With PBEsol, we obtain for RuMn₂C₆As₆ [No. 162] an elastic constant C44 of 4.84 GPa, a Poisson's ratio (Hill average) of 0.404, a longitudinal speed of sound in a polycrystal of 2.621 km/s, a transverse speed of sound in a polycrystal of 1.051 km/s and an elastic Debye temperature of 130.5 K.
Experimentally, Ta4CoSi (P4/mcc) has a Debye temperature of 346 K (polycrystal, calorimetric, heat capacity at 0.6-10 K). Calculations on Ta4CoSi [I422] with PET-OMat-S (machine-learned potential) yield an elastic constant C44 of 89.73 GPa, a Poisson's ratio (Hill average) of 0.315, a longitudinal speed of sound in a polycrystal of 4.803 km/s, a transverse speed of sound in a polycrystal of 2.497 km/s and an elastic Debye temperature of 330.8 K.